Calculated properties

Task: estimate the r2SCAN result for tetragonal RbMn2SbO (space group I4mm).
Answer: magnetic moment per atom 0.00 μB per atom

Q: What does r2SCAN give for gamma-MnS (space group P63mc)?
A: The current spin polarization P (maximized over direction) is 0.0 %, the maximum altermagnetic spin splitting is 0.00 eV, the avg. altermagnetic splitting ΔE_avg is 0.000 eV and the energy by which the lowest altermagnetic ordering is favored over its best non-AM competitor is -49.6 meV per magnetic atom.

Q: What does r2SCAN give for YbUO2N (space group Pnma)?
A: The cell volume per atom is 14.4 Å³/atom.

Q: What does PBE give for SrNiSi2 (space group Cmcm)?
A: The magnetic moment per atom is 0.00 μB per atom.

Q: What does r2SCAN+U give for triclinic LiCoSO3F3 (space group P-1) (remark: the magnetic order is undecided)?
A: The magnetic moment per atom is 0.33 μB per atom.

Q: What does PBEsol+DMFT at 600 K give for monoclinic MnSbF8 (space group C2/c) (double counting: following, kelvin: 600)?
A: The magnetic-ion contribution to the states at the poorer edge of the DMFT gap (0 if there is no gap or a wide band sets it) is 51 %.

Task: estimate the r2SCAN result for tetragonal sodium tetrafluoroaurate(III) (space group P4_2/m).
Answer: cell volume per atom 17.4 Å³/atom
When NaAuF4 (I4/mcm) is measured, the volume is 13.90 Å³/atom (diffraction).

Task: estimate the r2SCAN+rVV10 result for tetragonal KBiTi2O6 (space group P4mm).
Answer: formation enthalpy -2.72 eV atom⁻¹

Task: estimate the HSE06 result for cubic magnesium silicofluoride (space group Fm-3m).
Answer: magnetic moment per atom 0.00 μB per atom

Q: What does r2SCAN+U give for orthorhombic NiAlF5 (space group Immm)?
A: The E(lowest collinear) − E(spin spiral) is 0.0 meV per magnetic atom, the relative reduction in the energy cost of a spin twist due to competing magnetic couplings is 100 %, the departure from collinearity between the closest mutually rotated neighbouring moments in the spiral is 0.00 degrees and the magnitude of the spin-spiral wave vector q is 0 ° per nm.

Task: estimate the r2SCAN result for delafossite copper indium oxide (space group R-3m).
Answer: magnetic moment per atom 0.00 μB per atom

Task: estimate the r2SCAN result for rhombohedral SrPbLu2O6 (space group R3).
Answer: formation enthalpy -2.83 eV atom⁻¹

Task: estimate the r2SCAN result for Dy5S7 (space group C2/m).
Answer: formation enthalpy -2.40 eV atom⁻¹

Q: What does PBEsol give for orthorhombic LaPt2Al (space group Cmcm)?
A: The cell volume per atom is 20.1 Å³/atom.

Q: What does r2SCAN give for nickeline (NiAs) (space group P63/mmc)?
A: The G is 58 GPa and the Young's modulus is 153 GPa.

Q: What does PBE give for orthorhombic Mn5Pd13Ge2 (space group Amm2)?
A: The min(E_non-FM) − EFM is 9 meV per magnetic atom.

Task: estimate the r2SCAN+rVV10 result for VNiSb (space group F-43m).
Answer: magnetic moment per atom 0.67 μB per atom

Task: estimate the r2SCAN result for orthorhombic Mg2NI (space group Pna2_1).
Answer: cell volume per atom 21.6 Å³/atom

Q: What does r2SCAN give for monoclinic SrCuCrF7 (space group C2/c) (remark: the magnetic order is undecided)?
A: The min(E_non-FM) − EFM is -13 meV per magnetic atom.

Task: estimate the r2SCAN result for orthorhombic RbMg8Se8Br (space group Pmc2_1).
Answer: magnetic moment per atom 0.00 μB per atom

Task: estimate the r2SCAN+D4 result for monoclinic (HClO)(Cl2O) (space group P2_1).
Answer: cell volume per atom 21.7 Å³/atom

Q: What does optB86b-vdW give for Tm(OH)3 (space group Cc)?
A: The cell volume per atom is 9.3 Å³/atom.

Task: estimate the r2SCAN+rVV10 result for rhombohedral iodine trioxide (space group R-3).
Answer: magnetic moment per atom 0.00 μB per atom

Task: estimate the HSE06 result for rhombohedral sodium lanthanum disulfide (space group R3m).
Answer: calculated VBM–CBM gap 3.29 eV